First-principles data

At the optB88-vdW level, BaPbZr2O6 (P4/mmm) (remark: doubtful: it includes the strain energy of another functional's geometry) shows a formation energy from the elements of -3.20 eV per atom. At the RPBE level, BVC2 (P6_3mc) shows a formation energy from the elements of 0.36 eV per atom. Measurements on YBa2Cu3O7 (Pmmm) find a formation enthalpy of -2660 kJ/mol, or -2.12 eV/atom (solution calorimetry). According to revTPSS, Y-123 (YBa2Cu3O7) (remark: doubtful: it includes the strain energy of another functional's geometry) has a formation energy from the elements of -1.82 eV per atom. According to optB88-vdW, Mn2RuPtSb2 (Pmn2_1) (remark: doubtful: it includes the strain energy of another functional's geometry) has a formation energy from the elements of 0.06 eV per atom. At the PW91 level, ordered KIn1.5Ga1.5 (R3m) shows a formation energy from the elements of 0.02 eV per atom. According to PBE, Hf2Ti5N7 (Immm) (remark: doubtful: it includes the strain energy of another functional's geometry) has a formation energy from the elements of -1.81 eV per atom. According to MACE-MPA-0 (machine-learned potential), Cr7MoN8 (Cm) has a formation energy from the elements of -0.46 eV per atom. At the PBEsol level, Mn2PtPd5 (P4/mmm) shows a formation energy from the elements of -0.21 eV per atom. According to PBE+U, Mg8GdIn4 (C2/m) has a formation energy from the elements of -0.11 eV per atom. According to SevenNet-0+D3(BJ) (machine-learned potential), PbBi2ZrO6 (R3) (R3 atomic arrangement with 80% mixed pairs) has a formation energy from the elements of -1.85 eV per atom. According to r2SCAN+rVV10, ordered InSe0.5S0.5 (Pm) (Pm atomic arrangement with 61% mixed pairs) (remark: doubtful: it includes the strain energy of another functional's geometry) has a formation energy from the elements of -0.69 eV per atom. According to PBE, LiAgGeO3 (Pmm2) has a formation energy from the elements of -1.32 eV per atom. According to PBEsol, CdPb3S2Te2 (Cmm2) has a formation energy from the elements of -0.38 eV per atom. According to PET-OMAD-S (machine-learned potential), SnSi4C3Ge2 (P3m1) (remark: doubtful: it includes the strain energy of another functional's geometry) has a formation energy from the elements of 0.10 eV per atom. According to r2SCAN+rVV10, Ge2NbAsTe5 (P3m1) (remark: doubtful: it includes the strain energy of another functional's geometry) has a formation energy from the elements of -0.07 eV per atom. At the MACE-MPA-0+D3(BJ) (machine-learned potential) level, InGa2AlSe6 (Cm) (remark: doubtful: it relaxed to a cell whose proportions differ from the given one's by over 8%) shows a formation energy from the elements of -0.60 eV per atom.